Computed values

Na4VO4 (I-4) / DFT (LDA) / volume: 16.8 A^3/atom
K2Se3 (Pnma) / HSE06@PBE / theoretical band gap: 1.67 eV
Pb2SiO4 (I4/mmm) / DFT-PBE / mass density: 8.953 g cm⁻³ / average nearest-neighbor distance ⟨dNN⟩: 2.049 Å / a-axis length: 3.744 Å / cell length c: 13.40 Å / average distance from the Pb site to its first coordination shell: 2.650 Å; vs experiment: Pb2SiO4 (P2/m): density 7600 kg/m³
face-centered cubic Mo / DFT-PBEsol / D(EF): 1.266 states/eV per atom / ⟨vF⟩: 5.391 10⁵ m/s
NaSbSeTe, free-standing 2D crystal / HSEsol / theoretical lowest direct band-gap energy E_dir: 0.481 eV
InGaAsBi (Pmm2) / DFT-PBE (remark: doubtful) / electronic DOS in a window of about ±0.2 eV centered on the Fermi energy: 0.068 states/eV per atom
SnSi4C5 (Cm), -1% axial strain in the [010] direction / GFN1-xTB (tight binding) / electron effective mass m*: 0.42 m₀
Pb6S5Se (C2/m), at 1 GPa / DFT-r2SCAN / volume: 26.7 A^3/atom
TaNbN2 (P3m1), -1% uniaxial strain along [11-20] / DFT-PBEsol / a-axis length: 2.951 Å / cell length c: 16.64 Å / mass density: 12.06 g cm⁻³ / average nearest-neighbor distance ⟨dNN⟩: 2.186 Å / shortest Ta–neighbor distance in the first coordination shell: 2.183 Å / longest Ta–neighbour distance in the first coordination sphere: 2.203 Å
ScTaO4 (Pc) / DFT (LDA) / electron effective mass m*: 1.24 m₀
MnZn (Pm-3m) / WC / volume: 12.7 A^3/atom; vs experiment: volume 14.47 Å³/atom (diffraction)
NbMo3S8 (Pmm2), strained +3% in shear between [100] and [001] / MS2 / electronic DOS in a window of about ±0.4 eV centered on the Fermi energy: 0.227 states/eV per atom
Cu6SbAsSe8 (Amm2), -0.75% biaxial strain in the (001) plane / optB88-vdW / volume: 23.4 A^3/atom
GeS, free-standing 2D crystal, -2% equibiaxial in-plane strain / HSE06@PBE / theoretical lowest direct band-gap energy E_dir: 2.437 eV
TiAg (P4/nmm), cell parameters taken from TiCu / DFT-PBE / electronic DOS in a window of about ±0.2 eV centered on the Fermi energy: 0.500 states/eV per atom
Mo6NiS8 (R-3), at 12 GPa / DFT-PBEsol / electronic DOS in a window of about ±0.4 eV centered on the Fermi energy: 0.562 states/eV per atom / largest atomic spin magnetic moment: 0.000 Bohr magnetons
MgPbO2 (P4mm) / DFT (LDA) / theoretical lowest direct band-gap energy E_dir: 1.560 eV
GaSb, free-standing 2D crystal / DFT-PBE / average nearest-neighbor distance ⟨dNN⟩: 2.570 Å / z_max − z_min of the atomic positions: 0.000 Å / a-axis length: 4.451 Å / ⟨d⟩ from the Sb site to its 3 NNs: 2.570 Å
CdSiN2 (P3m1) / DFT-PBEsol / mass density: 5.792 g cm⁻³ / average nearest-neighbor distance ⟨dNN⟩: 1.832 Å / a-axis length: 3.118 Å / cell length c: 5.738 Å / ⟨d⟩ from the Cd site to its 4 NNs: 2.182 Å
SrZnO2 (P3m1), external pressure of 0.5 GPa / DFT-PBE / elastic stiffness constant C33: 128.6 GPa / elastic stiffness constant C44: 6.40 GPa / ν (Hill average): 0.443 / speed of sound (longitudinal, polycrystalline): 4.366 km s⁻¹ / transverse acoustic velocity vT in polycrystalline form: 1.400 km s⁻¹ / Debye temperature ΘD from the average sound velocity: 184.6 K
Sc2InGaSe6 (R3) / DFT-PBE (remark: doubtful) / hole effective mass (harmonic mean over directions): 0.672 m₀
Ge3Si5 (P3m1), -1.5% biaxial strain in (0001), no Poisson relaxation / DFT-HSE06 / theoretical lowest direct band-gap energy E_dir: 1.506 eV
Zr8O13 (R-3) / vdW-DF2 / hole effective mass (harmonic mean over directions): 0.604 m₀
TaNbAsP (Imm2), ε_biax = +0.75% in the (001) plane / vdW-DF (remark: doubtful: the average over energy may be far from the value at the Fermi level itself, and can even change the other way) / electronic DOS in a window of about ±0.2 eV centered on the Fermi energy: 0.169 states/eV per atom
GeSb2S4, free-standing 2D crystal / HSE03 / theoretical lowest direct band-gap energy E_dir: 0.562 eV
NiCo3Si4 (R3) / DFT-PBEsol / electronic DOS in a window of about ±0.2 eV centered on the Fermi energy: 0.401 states/eV per atom
TiNbRu2 (Pmma) / MACE-MPA-0 (machine-learned potential) / lowest zone-centre optic mode frequency (negative when imaginary): 38.70 cm-1
Hf3Pd2Si3 (Cmcm) / DFT-PBE / mass density: 10.39 g cm⁻³ / average nearest-neighbor distance ⟨dNN⟩: 2.527 Å / a-axis length: 3.914 Å / b-axis length: 10.40 Å / cell length c: 13.07 Å / ⟨d⟩ from the Pd site to its 4 NNs: 2.455 Å
ZnHgBr4, sheet, +1.2% biaxial strain in its plane / DFT-PBE / EA: 4.87 eV
Cs2SrGeI6 (P4/mmm), external pressure of 1.5 GPa / DFT-PBEsol / theoretical lowest direct band-gap energy E_dir: 1.232 eV
MnS (R-3m), ε_biax = -3.6% in the (0001) plane / PBE+U / largest atomic spin magnetic moment: 4.458 Bohr magnetons; vs experiment: unstrained MnS (α, Fm-3m): ordered moment 5 μB (for Mn, low temperature, neutron diffraction)
WMoO6 (P4/n) / vdW-DF-cx / lowest zone-centre optic mode frequency (negative when imaginary): -144.4 cm-1